{"formula": "orthorhombic MgCd3S3Se", "sg": "Pmmm", "case": "+1.5% biaxial strain parallel to (100)", "xc": "HSE06", "computed lowest direct bandgap [eV]": 0.972, "E_strained − E_unstrained [meV/atom]": 3.415, "mean in-plane stress (negative in compression) [GPa]": 2.041}
{"formula": "hexagonal CaAgAs", "sg": "P63mc", "xc": "MS-PBEl", "remark": "doubtful: this method may have relaxed the cell to another structure than the given one", "V/N [A^3/atom]": 22.9, "experiment": "CaAgAs (P-62m): volume = 21.32 Å³/atom (diffraction)"}
{"formula": "triclinic C17H15NO4", "sg": "P1", "case": "+1% biaxial strain parallel to (001)", "xc": "rVV10", "cell parameter a [angstrom]": 6.188, "lattice constant b [angstrom]": 7.650, "length of lattice vector c [angstrom]": 7.809, "ρ_calc [g/cm³]": 1.434, "mean NN distance [angstrom]": 1.131, "d_min(C–first shell) [angstrom]": 1.087, "experiment": "C17H15NO4 (P1): a = 6.472, b = 7.728, c = 7.996 Å (single crystal, 293.15 K, single-crystal X-ray diffraction, on the paper's own axes)"}
{"formula": "cubic Rh7Zn", "sg": "Fm-3m", "xc": "PBEsol", "D(E) averaged from about 0.2 eV below to about 0.2 eV above EF [states/eV per atom]": 1.176, "shear modulus (VRH average) [GPa]": 139.6, "Young's modulus E in the Hill approximation [GPa]": 357.4, "elastic constant C11 [GPa]": 398.0, "elastic constant C12 [GPa]": 207.6, "elastic constant C44 [GPa]": 180.4}
{"formula": "orthorhombic K3AuSn4", "sg": "Pmmn", "xc": "SCAN+rVV10", "computed bandgap energy [eV]": 0.60}
{"formula": "tetragonal ZrScCu", "sg": "P4/nmm", "xc": "SevenNet-l3i5 (machine-learned potential)", "V/N [A^3/atom]": 19.5}
{"formula": "orthorhombic W3Ru3AgAl", "sg": "Pmm2", "xc": "HSE06", "D(E) averaged from about 0.2 eV below to about 0.2 eV above EF [states/eV per atom]": 0.611}
{"formula": "SnTi3S8", "sg": "R-3m", "xc": "GFN1-xTB (tight binding)", "remark": "doubtful: it relaxed to a cell whose proportions differ from the given one's by over 8%", "V/N [A^3/atom]": 17.4}
{"formula": "rhombohedral LuNi4Ga2Al", "sg": "R-3m", "case": "-0.5% biaxial strain parallel to (10-10)", "xc": "PBEsol", "D(E) averaged from about 0.2 eV below to about 0.2 eV above EF [states/eV per atom]": 0.498, "E_strained − E_unstrained [meV/atom]": 0.381, "mean in-plane stress (negative in compression) [GPa]": -0.920}
{"formula": "monoclinic Cs2Mg2Zn6As3P3", "sg": "C2", "case": "ordering with C2 symmetry, 73% of pairs unlike", "xc": "WC", "computed lowest direct bandgap [eV]": 0.492}
{"formula": "orthorhombic Ta5MoSi8", "sg": "Amm2", "xc": "AM05", "D(E) averaged from about 0.4 eV below to about 0.4 eV above EF [states/eV per atom]": 0.407}
{"formula": "monoclinic MnCo2Pt5Ni2", "sg": "P2/m", "xc": "optB86b-vdW", "magnetic moment per atom [μB/atom]": 1.03}
{"formula": "tetragonal WCo2Cu", "sg": "I4/mmm", "xc": "PBEsol", "bulk modulus K [GPa]": 279}
{"formula": "triclinic Co2PdPtNi5", "sg": "P-1", "case": "ordering with P-1 symmetry, 0% of pairs unlike", "xc": "PBEsol", "remark": "doubtful: it relaxed to a cell whose proportions differ from the given one's by over 8%", "D(E) averaged from about 0.4 eV below to about 0.4 eV above EF [states/eV per atom]": 1.294, "spin polarisation near the Fermi level [%]": -63.82, "maximum local spin moment [μ_B]": 1.865, "energy per atom referenced to the Cm atomic arrangement [meV/atom]": -0.396}
{"formula": "tetragonal BaAgGa3", "sg": "I4mm", "xc": "PBEsol+SOC", "D(E) averaged from about 0.2 eV below to about 0.2 eV above EF [states/eV per atom]": 0.421}
{"formula": "Ga3AlAs3Sb", "sg": "R3m", "case": "-2.4% biaxial strain in the (0001) plane", "xc": "HSE06", "computed bandgap energy [eV]": 0.72}
{"formula": "tetragonal Sr4Bi2S", "sg": "I4/mmm", "xc": "MACE-MPA-0 (machine-learned potential)", "remark": "without LO-TO splitting", "highest phonon wavenumber at q = 0 (without LO–TO splitting) [cm⁻¹]": 270}
{"formula": "orthorhombic C4H6I2N2Zn", "sg": "Cmcm", "case": "at p = 4 GPa", "xc": "rVV10", "computed lowest direct bandgap [eV]": 3.198}
{"formula": "tetragonal V2FeCu5", "sg": "P-4m2", "xc": "PBEsol", "D(E) averaged from about 0.2 eV below to about 0.2 eV above EF [states/eV per atom]": 0.807, "spin polarisation near the Fermi level [%]": 5.71, "maximum local spin moment [μ_B]": 1.522}
{"formula": "tetragonal Fe2Co2Al3Si", "sg": "P4mm", "xc": "PBEsol", "remark": "doubtful", "magnetic moment per atom [μB/atom]": 0.04}
{"formula": "tetragonal hafnium dioxide", "sg": "P42/nmc", "xc": "PBEsol+SOC", "V/N [A^3/atom]": 10.8, "experiment": "HfO2 (P21/c): volume = 11.53 Å³/atom (diffraction)"}
{"formula": "trigonal BaPb2", "sg": "P-3m1", "xc": "PBEsol+D3(BJ)", "computed bandgap energy [eV]": 0.00}
{"formula": "monoclinic Ru2Co3Ni", "sg": "Pm", "case": "at p = 4.5 GPa", "xc": "PBEsol", "computed bandgap energy [eV]": 0.00}
{"formula": "tetragonal Ba2FeZnN", "sg": "P4/mmm", "xc": "PBEsol", "remark": "not the ground state; doubtful", "D(E) averaged from about 0.2 eV below to about 0.2 eV above EF [states/eV per atom]": 0.783, "shear modulus (VRH average) [GPa]": 29.96, "Young's modulus E in the Hill approximation [GPa]": 77.21, "elastic constant C11 [GPa]": 108.4, "elastic constant C12 [GPa]": 16.03, "elastic constant C13 [GPa]": 22.24}